First-principles data

hafnium disulfide (space group Fd-3m, cubic) / HSE06 / calculated smallest direct gap 1.251 eV
Li2PtO2 (space group Immm, orthorhombic) / HSE06 / calculated smallest direct gap 3.664 eV
HgCdSe2 (space group P3m1, trigonal), pressurized to 3 GPa / MS2 (remark: doubtful: the gap is so narrow that the bands may be crossed or inverted) / calculated smallest direct gap 0.053 eV
rutile titanium dioxide (space group P42/mnm, tetragonal) / WC / calculated smallest direct gap 1.885 eV; vs experiment: smallest direct gap = 3.2 eV (rutile)
tetragonal perovskite strontium hafnate / HSE06@PBE / calculated smallest direct gap 5.887 eV; vs experiment: SrHfO3 (Pnma): band gap = 6.1 eV (film, spectroscopic ellipsometry)
zinc-blende GaSb (space group F-43m) / LDA (remark: doubtful: the gap is so narrow that the bands may be crossed or inverted) / calculated smallest direct gap 0.098 eV; vs experiment: band gap = 0.67 eV (direct)
cesium telluride (space group P63/mmc, hexagonal) / HSE06@PBE / calculated smallest direct gap 2.649 eV; vs experiment: Cs2Te (Pnma): band gap = 3.3 eV
lanthanum arsenate (space group I41/amd, tetragonal), pressurized to 4 GPa / HSE06+D3(BJ)-ATM / calculated smallest direct gap 6.251 eV
CaF2 (space group Fm-3m) / LDA / calculated smallest direct gap 7.318 eV; vs experiment: smallest direct gap = 11.7 eV (fluorite, single crystal, Γ15-Γ1 interband transition, above exciton peak, reflection spectra)
hafnium silicate (space group P21, monoclinic) / HSE06@PBE / calculated smallest direct gap 6.336 eV
CdZnS2 (space group P3m1, trigonal), ε_biax = -3% in the (11-20) plane / PBEsol / calculated smallest direct gap 1.351 eV
Mo4SSe7 (space group P3m1, trigonal) / LDA / calculated smallest direct gap 1.005 eV